- TlCu₂S₂ (space group No. 139): r²SCAN mean atomic volume 19.3 Å³ per atom [experiment: volume = 19.09 Å³/atom (diffraction)]